crystal; symmetry; case; method; calculated band-gap energy [eV]; measured
Bi2HgInP2; Pm, #6; in the InHgBi2As2 lattice; HSE12; 0.0; -
ZnMgO2; P-4m2, #115; biaxially strained by +2% in the (001) plane, cell otherwise fixed; B3LYP; 3.8; Mg0.5Zn0.5O (alloy): band gap 4.5 eV (film, metastable solid solution)
BaTeSe2; P4mm, #99; biaxially strained by -1% in the (001) plane; HSE03; 0.0; -
GaInSe2; R3m, #160; in the InAlSe2 lattice; AM05; 0.0; -
Ba4Cl3FAt4; I-42m, #121; -; SCAN+rVV10; 3.7; -
RaLi2SiS4; I-42m, #121; -; optB86b-vdW; 2.8; -
RbScO2; R-3m, #166; -; r²SCAN; 3.8; -
GaAlTa8Ge2; P422, #89; biaxially strained by -1.2% in the (001) plane; HSE06; 0.0; -
TiSi2-type Al2Ru; -; at a pressure of 8 GPa; HSE06@PBE; 0.6; Al2Ru (Fddd) at ambient pressure: band gap 0.3 eV (polycrystal, 95% dense, Arrhenius fit of resistivity above 500 K)
Tl3AsO4; P63; -; DD-PBE0+SOC; 3.8; -
kesterite ZnAg2SiS4; -; uniaxially strained by +1.6% along [110], zero transverse strain; HISS; 3.4; unstrained ZnAg2SiS4 (Pc): optical gap 3.28 eV (at an unstated temperature, by diffuse reflectance spectroscopy)
TiO2; Pmn21; on the lattice of HfO2; GGA-PBEsol; 1.8; unstrained TiO2 (anatase, I41/amd): band gap 3.18 eV